At the HSE06 level, a neutral H interstitial in YInAl2N4 (I-4) (40-atom cell) shows a theoretical maximum bandgap in the neighbourhood of the Fermi energy of 2.853 eV and a theoretical energy gap between occupied and unoccupied states of 0.000 eV. At the r²SCAN+D4 level, triclinic Mg2Ga10B3N3P12 (P1, no. 1) (close pair) shows a theoretical maximum bandgap in the neighbourhood of the Fermi energy of 0.896 eV and a theoretical energy gap between occupied and unoccupied states of 0.000 eV. According to r²SCAN, InGa6Sb7 (P1) has a theoretical maximum bandgap in the neighbourhood of the Fermi energy of 0.321 eV and a theoretical energy gap between occupied and unoccupied states of 0.321 eV. At the r²SCAN level, a P substitutional on O (2-fold site) in orthorhombic SrV3O7 (Pmmn, no. 59) (1 in 28) shows a theoretical maximum bandgap in the neighbourhood of the Fermi energy of 1.032 eV and a theoretical energy gap between occupied and unoccupied states of 1.032 eV. At the HSE06 level, monoclinic CdHg2Zn3Te6 (Cm, no. 8) shows a theoretical maximum bandgap in the neighbourhood of the Fermi energy of 1.167 eV and a theoretical energy gap between occupied and unoccupied states of 1.167 eV. According to GGA-PBEsol, a neutral missing Cs atom in monoclinic CsTaP2O8 (C2/m, no. 12) (48-atom cell) has a theoretical maximum bandgap in the neighbourhood of the Fermi energy of 3.446 eV and a theoretical energy gap between occupied and unoccupied states of 0.000 eV. According to HSE06, a 2D sheet of HfZr2TiS8 has a theoretical maximum bandgap in the neighbourhood of the Fermi energy of 1.613 eV and a theoretical energy gap between occupied and unoccupied states of 1.613 eV. At the DD-RSH-CAM level, a neutral missing O atom (2-fold site) in glaserite-type Cs3NaMo2O8 (28-atom cell) (remark: doubtful) shows a theoretical maximum bandgap in the neighbourhood of the Fermi energy of 4.653 eV. In the lab, undoped ZrO2 (monoclinic, P21/c) shows a band gap of 5.83 eV (direct). According to HSE06, a Sr substitutional on Zr in baddeleyite (ZrO2) (1 in 8) has a theoretical maximum bandgap in the neighbourhood of the Fermi energy of 3.599 eV, a theoretical energy gap between occupied and unoccupied states of 1.253 eV, a total magnetization of the cell of 2 μ_B and a largest on-site spin moment of 0.583 μ_B. At the r²SCAN level, a neutral He interstitial in trigonal KAgZrF6 (P312, no. 149) (27-atom cell) shows a theoretical maximum bandgap in the neighbourhood of the Fermi energy of 3.946 eV and a theoretical energy gap between occupied and unoccupied states of 3.946 eV. At the GGA-PBEsol level, a S substitutional on Cl in tetragonal Li2ClBr (I-42d, no. 122) (1 in 8) shows a theoretical maximum bandgap in the neighbourhood of the Fermi energy of 4.125 eV and a theoretical energy gap between occupied and unoccupied states of 0.000 eV. According to HISS, tetragonal Rb2TeO2F4 (I4/m, no. 87) has a theoretical maximum bandgap in the neighbourhood of the Fermi energy of 6.349 eV and a theoretical energy gap between occupied and unoccupied states of 6.349 eV. According to HISS, a 2D sheet of CaFAt has a theoretical maximum bandgap in the neighbourhood of the Fermi energy of 4.527 eV and a theoretical energy gap between occupied and unoccupied states of 4.527 eV. As measured, undoped Ga2O3 (monoclinic, C2/m) has a band gap of 4.9 eV. At the GGA-PBEsol level, a Be substitutional on Ga (4-fold site) in monoclinic Ga2O3 (1 in 16) shows a theoretical maximum bandgap in the neighbourhood of the Fermi energy of 2.310 eV and a theoretical energy gap between occupied and unoccupied states of 0.000 eV. At the HSE06 level, a neutral missing W atom in tetragonal InGaWO6 (P-421m, no. 113) (36-atom cell) shows a theoretical maximum bandgap in the neighbourhood of the Fermi energy of 2.472 eV, a theoretical energy gap between occupied and unoccupied states of 2.472 eV, a total magnetization of the cell of 6 μ_B and a largest on-site spin moment of 0.892 μ_B. In the lab, undoped Lu2SiO5 (C2/c) shows an optical gap of 6.6 eV (8 K). According to HSE06, a Na substitutional on Lu (site 2 of 2) in monoclinic Lu2SiO5 (P21/c, no. 14) (1 in 8) has a theoretical maximum bandgap in the neighbourhood of the Fermi energy of 3.817 eV, a theoretical energy gap between occupied and unoccupied states of 1.954 eV, a total magnetization of the cell of 2 μ_B and a largest on-site spin moment of 0.518 μ_B. According to revPBE0, monoclinic Pt2SSe2Te (P21, no. 4) has a theoretical maximum bandgap in the neighbourhood of the Fermi energy of 2.479 eV and a theoretical energy gap between occupied and unoccupied states of 2.479 eV. According to LDA, K2MoO2S2 (C2/c) has a theoretical maximum bandgap in the neighbourhood of the Fermi energy of 1.982 eV and a theoretical energy gap between occupied and unoccupied states of 1.982 eV. As measured, undoped As2Se3 (P21/c) has a band gap of 1.8 eV. At the HSE06+D3(BJ) level, a Hg substitutional on As (site 1 of 2) in monoclinic As2Se3 (P21/c, no. 14) (1 in 16) shows a theoretical maximum bandgap in the neighbourhood of the Fermi energy of 1.537 eV and a theoretical energy gap between occupied and unoccupied states of 0.000 eV. At the r²SCAN level, hexagonal SrHOBr (P63mc, no. 186) shows a theoretical maximum bandgap in the neighbourhood of the Fermi energy of 5.121 eV and a theoretical energy gap between occupied and unoccupied states of 5.121 eV. In the lab, undoped Na2Ti6O13 (C2/m) shows a band gap of 3.5 eV (powder). At the r²SCAN+rVV10 level, Pb substituting for Na in Na2Ti6O13 (C2/m) (1 in 4) shows a theoretical maximum bandgap in the neighbourhood of the Fermi energy of 3.132 eV and a theoretical energy gap between occupied and unoccupied states of 0.000 eV. According to HSE06, triclinic In6AlAs5Sb2 (P1, no. 1) has a theoretical maximum bandgap in the neighbourhood of the Fermi energy of 0.398 eV and a theoretical energy gap between occupied and unoccupied states of 0.398 eV. Measurements on undoped BaTiO3 (P4mm) find a band gap of 3.4 eV (bulk). According to HSE06, a Pb substitutional on Ti in rhombohedral BaTiO3 (1 in 7) has a theoretical maximum bandgap in the neighbourhood of the Fermi energy of 3.780 eV and a theoretical energy gap between occupied and unoccupied states of 3.780 eV. According to GGA-PBEsol, orthorhombic Y2S2Se (Immm, no. 71) has a theoretical maximum bandgap in the neighbourhood of the Fermi energy of 1.722 eV and a theoretical energy gap between occupied and unoccupied states of 1.722 eV. At the HSE06 level, neutral Br on the Au site in orthorhombic Fr4AuBr3 (Cmmm, no. 65) (32-atom cell) shows a theoretical maximum bandgap in the neighbourhood of the Fermi energy of 3.797 eV and a theoretical energy gap between occupied and unoccupied states of 3.797 eV. According to GW (G₀W₀@r²SCAN), a neutral Zn-on-Te antisite in CdZnSeTe (R3m) (28-atom cell) has a theoretical maximum bandgap in the neighbourhood of the Fermi energy of 0.803 eV and a theoretical energy gap between occupied and unoccupied states of 0.803 eV. According to r²SCAN+rVV10, a neutral missing Na atom (site 1 of 2) in rhombohedral Na2SrPbCl6 (R3, no. 146) (40-atom cell) has a theoretical maximum bandgap in the neighbourhood of the Fermi energy of 4.695 eV and a theoretical energy gap between occupied and unoccupied states of 0.000 eV. According to r²SCAN, a neutral O interstitial in trigonal CdZn7S7Se (P3m1, no. 156) (48-atom cell) has a theoretical maximum bandgap in the neighbourhood of the Fermi energy of 1.222 eV and a theoretical energy gap between occupied and unoccupied states of 1.222 eV. At the DD-r²SCANH level, tetragonal Na2TlNbO4 (I-42m, no. 121) shows a theoretical maximum bandgap in the neighbourhood of the Fermi energy of 5.573 eV and a theoretical energy gap between occupied and unoccupied states of 5.573 eV. At the r²SCAN level, Pb6Sn2Se2AsTe5 (R3m) (middle pair) shows a theoretical maximum bandgap in the neighbourhood of the Fermi energy of 0.516 eV and a theoretical energy gap between occupied and unoccupied states of 0.000 eV. At the HSE06 level, monoclinic Pb6CdSnS8 (P2/m, no. 10) shows a theoretical maximum bandgap in the neighbourhood of the Fermi energy of 0.511 eV and a theoretical energy gap between occupied and unoccupied states of 0.511 eV. At the optPBE-vdW level, trigonal Hg3Zn5S7Se (P3m1, no. 156) shows a theoretical maximum bandgap in the neighbourhood of the Fermi energy of 0.385 eV and a theoretical energy gap between occupied and unoccupied states of 0.385 eV.